## MnBi (P63/mmc), (11-20) surface, 6.3 Å film
LDA results
remark: doubtful: it includes the strain energy of another functional's geometry
specific surface energy: 1.10 J/m2

## ordered Hf₀.₅Ti₀.₅WSi₂ (Pm), germanium replacing silicon (site 1 of 8), 1 in 16
GGA-PBEsol results
ΔE_sub: 0.59 eV

## Ag₂BaO₂ (I4₁/amd)
GGA-PBE results
remark: doubtful: it includes the strain energy of another functional's geometry
formation enthalpy: -1.11 eV per atom

## MoSeTe (P-6m2), Bi substituting for Te, 1 in 8
rVV10 results
remark: doubtful: the moment doesn't fit the electron count, so bands are partly filled on this k-mesh
total magnetization of the cell: 0.750 Bohr magnetons
largest on-site spin moment: 0.095 Bohr magnetons

## TaReSi4 (C2/m), (100) surface, 15.8 Å film
WC results
calculated energy gap: 0.00 eV

## delafossite CuLaO₂ (11-20) (R-3m), 9.5 Å film
SevenNet-l3i5 (machine-learned potential) results
specific surface energy: 0.71 J/m2

## AlNO₄ (100) (I-4), 6.9 Å film
GGA-PBE results
electron affinity χ: 4.62 eV

## LaBO3, (010) film, about 8 Å thick, with Se for the outermost O
GGA-PBEsol results
calculated energy gap: 1.60 eV

## Re₄YLaSi₂C₂ (Amm2)
GGA-PBE results
formation enthalpy: -0.45 eV per atom

## NiFe (P-6m2)
GGA-PBEsol results
N(E) within ~0.4 eV of E_F: 1.068 states/eV per atom
DOS spin polarization near E_F: -30.72 %
largest on-site spin moment: 2.342 Bohr magnetons
lab value: NiFe (alloy, Fm-3m): ordered moment = 2.6 μB (for Fe, neutron diffuse scattering)

## Pt₃TeSe₃S₂ (R3)
GGA-PBEsol results
V/N: 20.1 Å^3/atom

## InTi₃O₆ (R3)
SevenNet-0 (machine-learned potential) results
shear modulus (VRH average): 45.69 GPa
Hill Young's modulus E_H: 120.0 GPa
highest zone-center phonon frequency of the computed cell: 505.9 cm^-1
E_mix (ref. In₂O₃ and Ti₂O₃, both R-3c): 33.89 meV per atom